1. orthorhombic LaPtNi (Imma, orthorhombic): r2SCAN+SOC mean atomic volume 18 Å^3/atom
2. PbSi3CGe3 (Amm2), +2.25% biaxial strain in the (010) plane: LDA mean atomic volume 19 Å^3/atom
3. cubic Ba2HfZrO6 (Fm-3m, cubic), -2% biaxial strain in the (001) plane: r2SCAN mean atomic volume 14 Å^3/atom
4. tetragonal VAu4 (I4/mmm, tetragonal), -1.5% biaxial strain in the (001) plane: LDA mean atomic volume 16 Å^3/atom
5. triclinic HfZrTiTeSe5 (P1, triclinic): LDA mean atomic volume 23 Å^3/atom
6. trigonal CdSn2Se2Te (P3m1, trigonal), +3% biaxial strain in the (0001) plane: PBEsol mean atomic volume 27 Å^3/atom
7. orthorhombic ZrRhPdAu (Pmmm, orthorhombic), +1.6% uniaxial strain along [010]: r2SCAN+SOC mean atomic volume 16 Å^3/atom
8. monoclinic CaZrP2O8 (C2/m, monoclinic): PBEsol mean atomic volume 13 Å^3/atom
9. LaPtAs (P-6m2): PBEsol mean atomic volume 22 Å^3/atom
10. Rh2O3(II)-type indium oxide: r2SCAN+D3(BJ)-ATM mean atomic volume 12 Å^3/atom; vs measured: In2O3 (R-3c): volume 12.61 Å³/atom (diffraction)
11. orthorhombic Hf2CrN3 (Immm, orthorhombic): MACE-MPA-0 (machine-learned potential) mean atomic volume 11 Å^3/atom
12. MgHfZrPd (P4mm): r2SCAN mean atomic volume 20 Å^3/atom
13. tetragonal V2Ru3Zn (P4/mmm, tetragonal), -0.8% uniaxial strain along [001]: PBEsol mean atomic volume 13 Å^3/atom
14. Hf6VMoSi4 (C2/m): HSE06 mean atomic volume 17 Å^3/atom
15. rhombohedral BeMg2Zn2Te5 (R3m, rhombohedral), -1.2% uniaxial strain along [1-100]: PET-OMAD-S+D3(BJ) (machine-learned potential) mean atomic volume 28 Å^3/atom
16. tetragonal CuAg (P4/nmm, tetragonal): EAM (force field) mean atomic volume 15 Å^3/atom
17. rhombohedral ScGaN2 (R-3m, rhombohedral): PBEsol mean atomic volume 10 Å^3/atom
18. orthorhombic V2Ni (Fmmm, orthorhombic), +2% biaxial strain in the (010) plane: optB86b-vdW mean atomic volume 12 Å^3/atom
19. rhombohedral Cs3PS3 (R3m, rhombohedral): MACE-MPA-0 (machine-learned potential) mean atomic volume 36 Å^3/atom
20. InB4PSb2As2 (P1): r2SCAN+rVV10 mean atomic volume 17 Å^3/atom
21. cubic VOs (Pm-3m, cubic): HSE06 mean atomic volume 13 Å^3/atom
22. La5C (R-3m): rVV10 mean atomic volume 33 Å^3/atom
23. CuAl5 (P2/m): PET-OMat-S (machine-learned potential) mean atomic volume 15 Å^3/atom
24. orthorhombic Ti2AlSiGe (Imm2, orthorhombic): r2SCAN mean atomic volume 15 Å^3/atom